Calculated properties

According to HSE12, hexagonal dilithium peroxide (space group P-6m2) has a calculated direct gap E_g,dir of 5.356 eV. Measurements on LiO (P63/mmc) find an optical gap of 3.0 eV (powder, 295 K, UV/Vis diffuse reflectance).

According to r²SCAN, the (100) surface plane of tetragonal BaNiAuP (space group P4/nmm) (t_film = 7.7 Å) has a calculated energy gap of 0.00 eV.

At the HSE level, In substituting for Al in LaAg3Al (space group I4mm) (1 in 5) shows a D(E) averaged from about 0.4 eV below to about 0.4 eV above E_F of 0.593 states/eV per atom.

According to r²SCAN, NaAl11N12 (space group R3) (far pair) has a lattice parameter a of 10.89 Å, a unit-cell edge length c of 15.16 Å and a shortest Na–Na distance of 4.890 Å.

At the HSE06+D3 level, a 2D sheet of monoclinic HfZrS3Se (space group C2/m) (number of layers: 2) shows a calculated direct gap E_g,dir of 1.607 eV.

According to rVV10, Bi substituting for Sb (next to 6 Te) in GeSb4STe6 (space group P-3m1) (1 in 12) has a ΔE_sub of -0.23 eV.

According to HSE, Nb substituting for Si in orthorhombic ZnSiN2 (space group Pna21) (1 in 8) has a ΔE_sub of 2.74 eV.

At the r²SCAN level, an In dopant on a Cd site (site 5 of 6) in trigonal Cd6S4SeTe (space group P3m1) (1-in-18 replacement) shows a lattice parameter a of 4.292 Å, a unit-cell edge length c of 20.92 Å, a mean dopant-site bond length (CN = 4) of 2.565 Å and a relative change in mean atomic volume of 1.014 %.

At the HSE level, a neutral Zn vacancy (site 2 of 3) in tetragonal Au4Zn3In (space group P4/mmm) (32-atom supercell, referenced to the pure elements) (remark: doubtful: it includes the strain energy of another functional's geometry) shows a formation energy E_f of 0.57 eV.

At the r²SCAN+D3(BJ) level, a sheet of Hf3ZrS4Te4 (space group Pm) (2 layers) shows a vacuum work function of 5.00 eV.

According to AM05, a neutral Cu vacancy in cubic NbRhCu4 (space group F-43m) (24-atom supercell, referenced to the pure elements) (remark: doubtful: it includes the strain energy of another functional's geometry) has a formation energy E_f of 1.14 eV.

At the GGA-PBEsol level, the (010) surface plane of monoclinic potassium tetrafluoromanganate(III) (space group P21/c) (t_film = 11.5 Å) shows a net magnetization of 0.67 μB/atom.

At the HSE level, neutral antisite Ag on the Te sublattice in hexagonal Rb2Ag2SeTe (space group P-6m2) (cell size N_atoms = 24) (remark: doubtful: the moment doesn't fit the electron count, so bands are partly filled on this k-mesh) shows a calculated widest band gap in the vicinity of the Fermi level of 1.135 eV, a calculated HOMO-LUMO energy gap ΔE_HL of 0.000 eV, a total magnetization of the cell of 0.750 μ_B and a maximum local spin moment of 0.056 μ_B.

At the GGA-PBEsol level, Ag2In5Sn (space group Cm) shows a D(E) averaged from about 0.2 eV below to about 0.2 eV above E_F of 0.385 states/eV per atom, a G_H of 6.57 GPa, an E_VRH of 18.87 GPa, a Poisson's ratio ν_H in the Hill approximation of 0.436, an aggregate compressional wave velocity V_P of 2.651 km s⁻¹ and a transverse wave speed c_T in a polycrystalline solid of 0.894 km s⁻¹.

According to WC, hexagonal Na3Ba3AsSb2 (space group P-62m) has a calculated energy gap of 0.64 eV.

According to r²SCAN, the (100) surface plane of tetragonal CaRhBi2 (space group P4/nmm) (t_film = 6.8 Å) has an average nearest-neighbor distance ⟨d_NN⟩ of 2.892 Å, a slab thickness between the outermost nuclei of 4.851 Å and a shortest interatomic distance of 2.641 Å.